{"formula": "Cd6S4SeTe", "sg": "R3", "case": "neutral S vacancy (site 1 of 2), 24-atom cell", "xc": "GW (G0W0 from PBEsol)", "theoretical width of the largest electronic gap close to EF [eV]": 1.837, "theoretical energy separation between the highest filled and lowest empty states [eV]": 1.837}
{"formula": "MgTiF6", "sg": "Fm-3m", "xc": "r2SCAN+D3(BJ)-ATM", "theoretical width of the largest electronic gap close to EF [eV]": 5.201, "theoretical energy separation between the highest filled and lowest empty states [eV]": 5.201}
{"formula": "YSc4AlN6", "sg": "Pm", "xc": "HSE06 hybrid DFT", "theoretical width of the largest electronic gap close to EF [eV]": 1.209, "theoretical energy separation between the highest filled and lowest empty states [eV]": 1.209}
{"formula": "chalcopyrite CuAlTe2", "case": "Nb atom occupying a Cu lattice site (NbCu), 1 out of 8", "xc": "AM05", "theoretical width of the largest electronic gap close to EF [eV]": 0.208, "theoretical energy separation between the highest filled and lowest empty states [eV]": 0.000, "measured": "undoped CuAlTe2 (I-42d): band gap = 2.06 eV"}
{"formula": "orthorhombic MgGeN2", "sg": "Pna2_1", "case": "Se atom occupying a Mg lattice site (SeMg), 1 out of 8", "xc": "HSE06 hybrid DFT", "theoretical width of the largest electronic gap close to EF [eV]": 2.742, "theoretical energy separation between the highest filled and lowest empty states [eV]": 2.742, "measured": "MgGeN2 (Pna21): band gap = 4.28 eV (film, optical transmittance)"}
{"formula": "Cd2SnZn2Te5", "sg": "Cm", "case": "neutral vacancy on the Te sublattice (VTe) (next to 2 Zn), 30-atom supercell", "xc": "HSE06 hybrid DFT", "theoretical width of the largest electronic gap close to EF [eV]": 1.056, "theoretical energy separation between the highest filled and lowest empty states [eV]": 1.056}
{"formula": "Ga3NAs2", "sg": "C222_1", "xc": "DFT (PBEsol)", "remark": "doubtful: it relaxed to a cell whose proportions differ from the given one's by over 8%", "theoretical width of the largest electronic gap close to EF [eV]": 0.203, "theoretical energy separation between the highest filled and lowest empty states [eV]": 0.203}
{"formula": "TiBr2", "sg": "C2/m", "case": "neutral Ti self-interstitial (Ti(i)), 36-atom supercell", "xc": "HSE06+D3(BJ)", "remark": "doubtful: the cells may be in different spin or electronic states, so their differences needn't come from the stated change", "theoretical width of the largest electronic gap close to EF [eV]": 0.955}
{"formula": "perovskite SrHfS3", "sg": "Pnma", "case": "Pb atom occupying a Sr lattice site (PbSr), 1 out of 8", "xc": "r2SCAN meta-GGA", "theoretical width of the largest electronic gap close to EF [eV]": 1.825, "theoretical energy separation between the highest filled and lowest empty states [eV]": 1.825}
{"formula": "Cd3AsI3", "sg": "Pm", "xc": "DFT (PBEsol)", "theoretical width of the largest electronic gap close to EF [eV]": 0.926, "theoretical energy separation between the highest filled and lowest empty states [eV]": 0.926}
{"formula": "HfGe2SiO8", "sg": "C2/m", "case": "neutral vacancy on the Ge sublattice (VGe), 24-atom supercell", "xc": "r2SCAN+rVV10", "theoretical width of the largest electronic gap close to EF [eV]": 2.352, "theoretical energy separation between the highest filled and lowest empty states [eV]": 0.630}
{"formula": "rhombohedral BaBiO3", "case": "Mg atom occupying a Bi lattice site (MgBi) (site 1 of 2), 25% Mg-doped", "xc": "HSE06 hybrid DFT", "theoretical width of the largest electronic gap close to EF [eV]": 0.763, "theoretical energy separation between the highest filled and lowest empty states [eV]": 0.000}
{"formula": "ordered BeCl1.5I0.5", "sg": "Cm", "xc": "HSE06+D3(BJ)", "theoretical width of the largest electronic gap close to EF [eV]": 6.529, "theoretical energy separation between the highest filled and lowest empty states [eV]": 6.529}
{"formula": "Sn2Ge3Si7", "sg": "Pm", "case": "C atom occupying a Ge lattice site (CGe) (site 2 of 3), 1 out of 6", "xc": "DD-RSH-CAM", "theoretical width of the largest electronic gap close to EF [eV]": 0.440, "theoretical energy separation between the highest filled and lowest empty states [eV]": 0.440}
{"formula": "ordered PtS1.5Se0.5", "case": "two-dimensional crystal", "xc": "HSE06 hybrid DFT", "theoretical width of the largest electronic gap close to EF [eV]": 2.369, "theoretical energy separation between the highest filled and lowest empty states [eV]": 2.369}
{"formula": "InGa2P3", "sg": "P-4m2", "case": "neutral vacancy on the In sublattice (VIn), 24-atom supercell", "xc": "DFT (PBEsol)", "remark": "doubtful", "theoretical width of the largest electronic gap close to EF [eV]": 0.881}